First-principles data

Task: estimate the r²SCAN+rVV10 result for MgZn<sub>5</sub>O<sub>6</sub> in C222 (-1.5% strain applied along the [001] axis).
Answer: average electron effective mass 0.22 mₑ

Task: estimate the LDA (VWN) result for MgCdZnO3 in P3m1 (-2% biaxial strain in the (0001) plane).
Answer: average electron effective mass 0.21 mₑ

Q: What does LDA (VWN) give for 3R-molybdenum diselenide (+1.5% biaxial (0001) strain at constant perpendicular cell length)?
A: The average electron effective mass is 0.62 mₑ.
In experiments on MoSe2 (P63/mmc), the electron mass is 0.8 m_e (monolayer).

Task: estimate the GGA-PBEsol result for YSc2Ga3N6 in P3m1 (at 3 GPa).
Answer: average electron effective mass 0.40 mₑ

Q: What does mBJ give for lithium bismuthate in C2/c?
A: The average electron effective mass is 0.59 mₑ.

Task: estimate the GFN1-xTB (tight binding) result for ordered W<sub>0.25</sub>Mo<sub>0.75</sub>S<sub>2</sub> in Pmm2 (remark: doubtful: it relaxed to a cell whose proportions differ from the given one's by over 8%).
Answer: average electron effective mass 0.83 mₑ

Q: What does GGA-PBE give for Rb4ZrSe4 in P-43m (-1% biaxial strain in the (110) plane) (remark: doubtful)?
A: The average electron effective mass is 0.45 mₑ.

Task: estimate the GGA-PBEsol result for ordered MgSn<sub>0.5</sub>Ge<sub>0.5</sub>N<sub>2</sub> in Pc (-1% strain applied along the [001] axis).
Answer: average electron effective mass 0.20 mₑ

Q: What does GGA-PBE give for ordered Ga<sub>0.5</sub>Al<sub>0.5</sub>BN<sub>2</sub> in P3m1?
A: The average electron effective mass is 0.73 mₑ.

Task: estimate the LDA result for TiO2(B) in C2/m (+0.8% biaxial strain in the (001) plane).
Answer: average electron effective mass 2.04 mₑ
As measured, unstrained TiO2 (anatase, I41/amd) has an electron mass of 1 m_e (single crystal).

Task: estimate the GGA-PBEsol result for ordered Al<sub>0.5</sub>Ga<sub>0.5</sub>P<sub>0.5</sub>As<sub>0.25</sub>Sb<sub>0.25</sub> in Cm ((100)-plane biaxial strain: -0.5%) (remark: doubtful).
Answer: average electron effective mass 0.14 mₑ

Q: What does GGA-PBEsol give for B<sub>3</sub>P<sub>2</sub>As in I-4m2 (+0.5% strain applied along the [100] axis)?
A: The average electron effective mass is 0.32 mₑ.

Task: estimate the r²SCAN result for Sc<sub>2</sub>AlGa<sub>3</sub>N<sub>6</sub> in P2/m.
Answer: average electron effective mass 0.26 mₑ

Task: estimate the GLLB-SC result for ordered Cd<sub>0.25</sub>Zn<sub>0.75</sub>O in Cm.
Answer: average electron effective mass 0.20 mₑ

Q: What does PBE+D3(BJ) give for wurtzite InP in P63mc?
A: The average electron effective mass is 0.06 mₑ.
Experimentally, InP (P63mc) has an electron mass of 0.078 m_e (nanostructure, along c, magneto-photoluminescence up to 29 T).

Q: What does LAK give for SiGe5N8 in I-4?
A: The average electron effective mass is 0.26 mₑ.

Q: What does GLLB-SC give for PbCdSe<sub>2</sub> in R3m (remark: doubtful)?
A: The average electron effective mass is 0.50 mₑ.

Q: What does r²SCAN give for SrAl<sub>2</sub>ZrO<sub>6</sub> in P4/mmm (under an applied pressure of 6 GPa)?
A: The average electron effective mass is 0.63 mₑ.

Task: estimate the LDA result for HfPtSe<sub>4</sub> in P2<sub>1</sub>/m (remark: doubtful).
Answer: average electron effective mass 0.46 mₑ

Q: What does BLYP give for CuAlC2O6 in R-3?
A: The average electron effective mass is 1.35 mₑ.

Task: estimate the GGA-PBEsol result for copper antimony disulfide in Pnma (strained +1.8% in shear between [100] and [001]).
Answer: average electron effective mass 0.68 mₑ

Q: What does GLLB-SC give for ordered Ge<sub>1.5</sub>Si<sub>1.5</sub>N<sub>4</sub> in Pm (-2.25% strain applied along the [010] axis)?
A: The average electron effective mass is 0.38 mₑ.

Task: estimate the GGA-PBE result for Ca2WMoO8 in C2 (-3.6% uniaxial strain along [010]) (remark: doubtful).
Answer: average electron effective mass 4.32 mₑ

Q: What does GGA-PBE give for matlockite-type BaFCl in P4/nmm (under an applied pressure of 4.5 GPa)?
A: The average electron effective mass is 0.54 mₑ.

Q: What does WC give for Cs2TaNbO6 in Pmm2 (-3.6% biaxial strain in the (001) plane)?
A: The average electron effective mass is 0.51 mₑ.

Q: What does GGA-PBE give for hafnium germanate in Cmmm?
A: The average electron effective mass is 0.35 mₑ.

Q: What does r²SCAN give for CdZn<sub>2</sub>Se<sub>3</sub> in P3m1?
A: The average electron effective mass is 0.12 mₑ.

Q: What does r²SCAN give for YHF<sub>2</sub> in P4/mmm?
A: The average electron effective mass is 1.89 mₑ.

Q: What does GLLB-SC give for ordered WSe<sub>0.25</sub>Te<sub>1.75</sub> in Pm?
A: The average electron effective mass is 0.55 mₑ.

Task: estimate the PBE+D4 result for cubic lanthanum aluminate (+1.5% strain applied along the [110] axis).
Answer: average electron effective mass 0.56 mₑ

Task: estimate the r²SCAN result for ZnTlScO<sub>4</sub> in R3m.
Answer: average electron effective mass 0.26 mₑ

Task: estimate the rev-vdW-DF2 result for ordered W<sub>0.25</sub>Mo<sub>0.75</sub>O<sub>3</sub> in Pm ((001)-plane biaxial strain: +3%).
Answer: average electron effective mass 1.36 mₑ